TaAs in #109, +0.5% strain applied along the [001] axis by AM05 (remark: without LO-TO splitting) -> highest optical phonon frequency at Γ 260 cm^-1 [observed: unstrained TaAs (non-centrosymmetric body-centred tetragonal, I41md): highest zone-centre phonon 260.9 cm⁻¹ (single crystal, 300 K, polarized Raman scattering)]